Simulation summary

LAK predicts that 2H-aluminum nitride ((0001) in-plane biaxial strain of -0.75%) has a volume of 10.4 Å³/atom. As measured, unstrained AlN (P63mc) has a volume of 10.43 Å³/atom (diffraction).
PET-OMat-S (machine-learned potential) predicts that Hf2W2N5 (C2/m) ((001) in-plane biaxial strain of +1.5%) has a volume of 11.7 Å³/atom.
DFT (PBEsol) gives Zr3Mo2AlN6 (P3m1) (uniaxial strain ε = +1.5% along [0001]) an average lateral strain of -0.390 %.
Stillinger-Weber (force field) predicts that Cd2SSe (P-4m2) (-1% uniaxial strain along [100]) has a strain energy Es of 0.766 meV atom⁻¹ and a uniaxial normal stress (compression negative) of -0.938 GPa.
SevenNet-0 (machine-learned potential) predicts that BaPbNb2O6 (P4/mmm) (remark: without LO-TO splitting) has an ω_max(Γ) of 611 cm⁻¹.
TPSS predicts that ZrSi7C8 (Pm) has a reciprocal of the direction-averaged inverse hole effective mass of 1.091 mₑ.
HSE03 gives ZnTlGaO4 (R3m) (uniaxial strain ε = +2% along [11-20]) a computed minimum vertical band gap of 1.514 eV.
DFT (PBEsol) predicts that silicon carbide (Ama2) has a DOS within ~0.2 eV of EF of 0.183 states/eV per atom.
DFT (PBE) gives potassium hexabromoselenate (Fm-3m) (uniaxial strain ε = +1% along [111]) (remark: doubtful) a reciprocal of the direction-averaged inverse hole effective mass of 1.167 mₑ.
PBE0 predicts that CdScInO4 (R3m) (-1.5% uniaxial strain along [0001]) has a computed electronic band gap of 3.32 eV.
DFT (PBE) predicts that Pb2TiMoO6 (Fm-3m) has a volume of 12.8 Å³/atom.
DFT (PBE) gives rutile-type silica a volume of 8.0 Å³/atom. Experimentally, SiO2 (P42/mnm) has a volume of 7.77 Å³/atom (diffraction).
PBE+D3(BJ) gives WMoSSe3 (P3m1) (uniaxial strain ε = +1.6% along [11-20]) a strain energy Es of 2.750 meV atom⁻¹ and a uniaxial normal stress (compression negative) of 2.907 GPa.
MACE-MPA-0 (machine-learned potential) gives WMoO6 (Imma) (uniaxial strain ∥ [010]: +1.5%, transverse dimensions constant) a strain energy Es of 4.513 meV atom⁻¹ and a uniaxial normal stress (compression negative) of 6.514 GPa.
PW91 gives CaPdCl6 (R-3) a volume of 25.3 Å³/atom.
DFT (PBEsol) gives a 2D form of GeBiSbTe4 (biaxial strain ε∥ = +3%) a strain energy Es of 12.68 meV atom⁻¹ and a mean in-plane stress (σxx + σyy)/2 (negative in compression) of 2.947 N/m.
rigid-ion Morse (force field) predicts that Ba3ZrSn2O9 (P4/mmm) (remark: without LO-TO splitting) has an ω_max(Γ) of 863 cm⁻¹.
SevenNet-0 (machine-learned potential) predicts that Li6ZnCl8 (Fm-3m) has an E_form of -1.74 eV per atom.
DFT (PBE) gives HZO (Pmmn) (+2.4% (001) biaxial strain, out-of-plane dimension fixed) an avg. NN distance rNN of 2.092 Å, a shortest Hf–neighbor distance in the first coordination shell of 2.088 Å and a longest Hf–neighbour distance in the first coordination sphere of 2.088 Å.
GFN1-xTB (tight binding) predicts that SnSiGe2 (P31m) has a volume of 25.6 Å³/atom.
DFT (PBE) predicts that HfZr3O8 (Pmm2) ((001) in-plane biaxial strain of +3%) (remark: doubtful) has a reciprocal of the direction-averaged inverse hole effective mass of 1.413 mₑ and a strain energy Es of 32.97 meV atom⁻¹.
DFT (r2SCAN) predicts that Cd3SSe2 (P-3m1) has a volume of 22.1 Å³/atom.
PET-OMat-S (machine-learned potential) gives PbSnSSe (Pmm2) (remark: without LO-TO splitting) an ω_max(Γ) of 158 cm⁻¹.
PET-MAD-S 1.6 (machine-learned potential) predicts that a 2D form of zinc chloride (biaxial strain ε∥ = -1%) has a strain energy Es of 1.478 meV atom⁻¹ and a mean in-plane stress (σxx + σyy)/2 (negative in compression) of -0.664 N/m.
DFT (PBEsol) gives a 2D form of HfZrSe4 a computed minimum vertical band gap of 0.348 eV.
vdW-DF2 gives Cu (Fm-3m) a bulk elastic modulus of 105 GPa. Experiment gives it a bulk modulus of 138 GPa (fcc).
DFT (PBEsol) gives Nb6CP5 (P2/m) (under 9 GPa) a longest C–neighbour distance in the first coordination sphere of 2.214 Å and a ΔV/V0 of -4.264 %.
MACE-MPA-0 (machine-learned potential) predicts that Mo9PtRuCu (P4mm) has a volume of 15.3 Å³/atom.
SevenNet-0 (machine-learned potential) gives Cu2PdH2 (I4/mmm) an E_form of -0.03 eV per atom.
GFN1-xTB (tight binding) predicts that Ge2Si (Pmn2_1) has a volume of 23.5 Å³/atom.
DFT (LDA) gives Rb2GeSe3 (C2/m) (uniaxial strain ∥ [001]: -2.4%, transverse dimensions constant) a me* of 0.92 mₑ.
PET-MAD-S 1.6 (machine-learned potential) gives Zn5S2Se2Te (I4mm) (remark: without LO-TO splitting) an ω_max(Γ) of 331 cm⁻¹.